compound, symmetry, system, functional, result, experiment
Ag6Mg9Ni (110), "Pm-3m, no. 221", -, RPBE, DFT-RPBE adsorption energy E_ads of H -0.37 eV, -
Cu3Ga2O12W2 (110), "Pn-3, no. 201", -, r2SCAN+U, surface energy 1.46 J/m^2, -
BaCo2P2, "I4/mmm, no. 139", spin polarization neglected, r²SCAN, mass per unit volume 6.00 g/cm^3; atomisation energy per atom 4.49 eV atom⁻¹; electronic density of states at the Fermi level N(EF) 0.991 per eV per atom, -
InIrS3, R3m, -, HSE, calculated energy band gap 1.71 eV, -
ArHgXe34, P-6m2, (11-21) surface, r2SCAN+rVV10, surface energy 0.07 J/m^2, -
FeTiN2, Pmma, -, r²SCAN, volume per atom 10.9 Å3/atom, -
Ce15Cu2O32, "I4/mmm, no. 139", -, r2SCAN+U, modulus of rigidity 73 GPa; elastic modulus (E) 194 GPa, -
Al22Mg7O40, "C2, no. 5", -, r²SCAN, formation energy per atom -3.25 eV atom⁻¹, -
Sc2SiTe, "Cmcm, no. 63", -, r²SCAN, magnetic moment per atom 0.00 μB/atom, -
Al2Br8Cd, "Pc, no. 7", -, r2SCAN+rVV10, magnetic moment per atom 0.00 μB/atom, -
CaCs2GeO4 (112), "I-4, no. 82", -, r²SCAN, surface energy 0.66 J/m^2, -
Mg6Ti2N, P-3m1, -, r²SCAN, mass per unit volume 2.53 g/cm^3; E_hull (compound itself excluded from the hull) 33 meV atom⁻¹; atomisation energy per atom 3.17 eV atom⁻¹; electronic density of states at the Fermi level N(EF) 0.43 per eV per atom, -
OSeZn2, "I-42d, no. 122", -, r²SCAN, bulk modulus K 98 GPa, -
C2HfTi2, "P-3m1, no. 164", -, r²SCAN, magnetic moment per atom 0.00 μB/atom, -
Cs2O, "I4/m, no. 87", -, r2SCAN+rVV10, formation energy per atom -1.13 eV atom⁻¹, "Cs2O (R-3m): formation enthalpy -345.9 kJ/mol (298 K, thermochemical tables)"
Cs2CoF6, Fm-3m, "neutral Co vacancy, Co-rich", r2SCAN+U, E_f 10.80 eV, -
Ag3Ge4KS12Si3, "P-43n, no. 218", "neutral V_Ge center, germanium-rich environment", r2SCAN+rVV10, E_f 2.54 eV, -
CoMn2O4, "I4_1/amd, no. 141", -, r2SCAN+U, bulk modulus K 155 GPa, -
AlGe, "P-1, no. 2", -, r²SCAN, bulk modulus K 63 GPa, -
kyawthuite (BiO4Sb), -, (11-1) slab, r²SCAN, surface energy 0.82 J/m^2, -
MgZn2BeTe4, I-42m, -, HSE, calculated energy band gap 2.74 eV, -
Sr3VSe5, Pnma, -, r2SCAN+D4, site magnetic moment (max.) 0.95 μ_B; saturation magnetic polarisation Js 0.00 T; E(lowest non-FM order) − E(FM) -3 meV per magnetic atom, -
Ce7Ni2O16, "I4/mmm, no. 139", -, r2SCAN+U, modulus of rigidity 74 GPa; elastic modulus (E) 195 GPa, -
Mg2O8Sn3, "P4_332, no. 212", -, r²SCAN, calculated energy band gap 3.16 eV, -